Calculated properties

α-tin, [001], [110] shear strain component = +4.5% / r2SCAN / theoretical band gap 0.00 eV; vs measured: unstrained Sn (α, Fd-3m): band gap = 0.0 eV (300 K)
Ni1 Sn2 in I4/mcm / r2SCAN / theoretical band gap 0.00 eV
N3 P1 Zn2 in Cmc2_1 / HSE06 / theoretical band gap 4.20 eV; vs measured: band gap = 3.7 eV (powder, diffuse reflectance)
lutetium oxyfluoride in R-3m, at the lattice parameters of DyOF / r2SCAN / theoretical band gap 5.40 eV
cadmium selenide in P4_2/mnm, under biaxial strain of +1.5% in the (100) plane / HSE06 / theoretical band gap 1.58 eV; vs measured: unstrained CdSe (phase not stated): band gap = 1.7 eV (bulk macrocrystals)
Na2 Nb1 S4 V1 in P-6m2 / HSE06 / theoretical band gap 0.54 eV
rock salt germanium monosulfide / WC / theoretical band gap 0.00 eV; vs measured: GeS (orthorhombic layered alpha-GeS, Pnma): band gap = 1.69 eV (0 K, optical absorption)
Ir1 Mo2 Pt5 in Amm2, under biaxial strain of -2% in the (001) plane / r2SCAN / theoretical band gap 0.00 eV
Cu1 Ni2 Te6 in C2/m / mBEEF / theoretical band gap 0.00 eV
Co1 Fe5 Ni2 Pd2 in P4/mmm / LDA / theoretical band gap 0.00 eV
La3YLu2O9 in P3m1, +0.5% uniaxial strain along [0001] / r2SCAN / theoretical band gap 4.13 eV
Mo3 O16 W1 Zr2 in P1, under biaxial strain of +1% in the (001) plane, other dimensions fixed / LDA / theoretical band gap 2.84 eV